{"formula": "lithium metahafnate", "sg": "C2/c", "xc": "r2SCAN", "modulus of rigidity [GPa]": 69, "elastic modulus [GPa]": 173}
{"formula": "MgSi23", "sg": "Pm-3n", "xc": "r2SCAN", "modulus of rigidity [GPa]": 50, "elastic modulus [GPa]": 124}
{"formula": "La₂Ni₂Ge", "sg": "Immm", "case": "compare: mixture", "xc": "RPBE", "GGA-RPBE atomic volume [Å³/atom]": 21.18, "ΔEf (RPBE) [eV per atom]": -0.533}
{"formula": "LiCa2Ge3", "sg": "Pnnm", "xc": "r2SCAN", "net magnetic moment μ [μB/atom]": 0.00}
{"formula": "Zr₂Fe₃Al", "sg": "P6₃/mmc", "xc": "r2SCAN", "V/N [Å³/atom]": 15.3}
{"formula": "MgAg₆Zn₆", "sg": "Immm", "case": "(001)-oriented surface", "xc": "RPBE", "RPBE molecular adsorption energy of O₂ [eV]": -1.12}
{"formula": "Ti₃Re₂Al", "sg": "P4/mmm", "xc": "r2SCAN", "net magnetic moment μ [μB/atom]": 0.00}
{"formula": "NbW₅", "sg": "Cmmm", "xc": "r2SCAN", "ρ [g/cc]": 17.31, "energy relative to the most stable decomposition products [meV atom⁻¹]": 9, "cohesive energy Ec [eV per atom]": 7.75, "density of states at the Fermi level [per eV per atom]": 0.35}
{"formula": "Hf₁₀Ga₃Sb₃", "sg": "Fmm2", "xc": "r2SCAN", "bulk modulus [GPa]": 129}
{"formula": "Nb₅Si₂As", "sg": "I4/mcm", "case": "(102)-oriented surface", "xc": "r2SCAN+rVV10", "surface energy σ [J/m2]": 2.49}
{"formula": "Al4C2SeS", "sg": "Pc", "xc": "HSE06", "calculated smallest direct band-gap energy Eg,dir [eV]": 3.36, "calculated Eg (with SOC) [eV]": 3.34}
{"formula": "Be₇ZnSi₈As₄P₁₂", "sg": "P1", "xc": "HSE06", "V/N [Å³/atom]": 17.4}
{"formula": "Sr₃PdSb₂", "sg": "Pnma", "xc": "r2SCAN", "V/N [Å³/atom]": 32.2}
{"formula": "chalcopyrite-type NaPN₂", "case": "(110)-oriented surface", "xc": "r2SCAN", "ionization potential (IP) [eV]": 5.40}
{"formula": "monoclinic dilithium carbonate", "xc": "G₀W₀@r2SCAN", "calculated smallest vertical QP gap minus fundamental QP gap (G₀W₀ without e–h interaction) [eV]": 0.15}
{"formula": "ScTaGe", "sg": "I4/mmm", "xc": "r2SCAN", "ΔHf [eV per atom]": -0.64}
{"formula": "CaAl2O4", "sg": "P21/m", "case": "(010) surface", "xc": "band alignment (HSE06, as a correction to r2SCAN)", "conduction-band discontinuity ΔEC relative to cubic SiC at the HSE06 level [eV]": 4.90, "HSE06 VBO for holes coming from cubic SiC [eV]": -0.24, "lower of the HSE06 electron and hole injection barriers from cubic SiC at the lowest-energy surface [eV]": -0.24}
{"formula": "Ti₃NbAl₂C₂", "sg": "P3m1", "case": "(101̄1)-oriented surface", "xc": "PBEsol", "surface energy σ [J/m2]": 2.45}
{"formula": "La3Bi2S", "sg": "P-3m1", "case": "(10-13) surface", "xc": "r2SCAN", "work function [eV]": 2.97}
{"formula": "RhTe", "sg": "P63/mmc", "xc": "r2SCAN+rVV10", "V/N [Å³/atom]": 19.7, "experimental value": "volume = 19.51 Å³/atom (diffraction)"}
{"formula": "anti-Ruddlesden-Popper Ca4Sb2O", "sg": "I4/mmm", "case": "(110) surface, slab: large", "xc": "the study of adsorption in HSE06+D4 (starting from r2SCAN+rVV10's structures)", "remark": "at this coverage", "adsorption energy ΔE_H calculated with HSE06+D4 [eV]": 0.67}
{"formula": "Cr₂Te₄O₁₁", "sg": "P2₁/c", "xc": "r2SCAN+U", "net magnetic moment μ [μB/atom]": 0.00}
{"formula": "ordered Ga₀.₈₇₅Al₀.₁₂₅As", "sg": "F4̄3m", "xc": "HSE06+D3", "ΔHf [eV per atom]": -0.43}
{"formula": "Cd₄MnTeSe₄", "sg": "I4̄", "case": "(210)-oriented surface", "xc": "r2SCAN+rVV10", "EA (semi-local DFT) [eV]": 4.67, "ionization energy (IE) calculated with a semilocal XC functional [eV]": 5.57}
{"formula": "barium selenite", "sg": "P2₁/m", "case": "(001)-oriented surface", "xc": "r2SCAN", "ionization potential (IP) [eV]": 5.64}
{"formula": "SrAu₅In", "sg": "I4̄m2", "case": "(110)-oriented surface", "xc": "BEEF-vdW, on RPBE's structures", "adsorption energy ΔE_H calculated with the BEEF-vdW functional [eV]": 0.22, "adsorption energy ΔE_O calculated with the BEEF-vdW functional [eV]": 0.57, "difference in adsorption energies ΔE_ads(H) − ΔE_ads(O) at the BEEF-vdW level [eV]": -0.35}
{"formula": "KCuSn3", "sg": "I4mm", "case": "(101) surface", "xc": "r2SCAN", "remark": "on the second side of (101), next to Cu", "dissociative adsorption barrier of gas-phase CH₄ (r2SCAN) [eV]": 1.804, "dissociation barrier of adsorbed CH₄ (r2SCAN) [eV]": 1.91, "TS energy for CH₄ bond scission calculated with the r2SCAN meta-GGA [eV]": 1.80}
{"formula": "PtSe2", "sg": "R-3m", "xc": "r2SCAN", "V/N [Å³/atom]": 24.0, "experimental value": "PtSe2 (P-3m1): volume = 20.18 Å³/atom (diffraction)"}
{"formula": "HfReSi", "sg": "P-62m", "case": "(0001) surface", "xc": "RPBE", "CO adsorption energy (RPBE) [eV]": -2.61}
{"formula": "GdNi₂Ga", "sg": "Pmma", "xc": "r2SCAN", "modulus of rigidity [GPa]": 49, "elastic modulus [GPa]": 127}
{"formula": "ordered ZnSn₀.₅Ge₀.₅N₂", "sg": "Pc", "xc": "HSE06", "calculated energy gap [eV]": 2.18}
{"formula": "MgCu₂Ge₂", "sg": "I4/mmm", "case": "(112)-oriented surface", "xc": "r2SCAN", "work function [eV]": 4.66}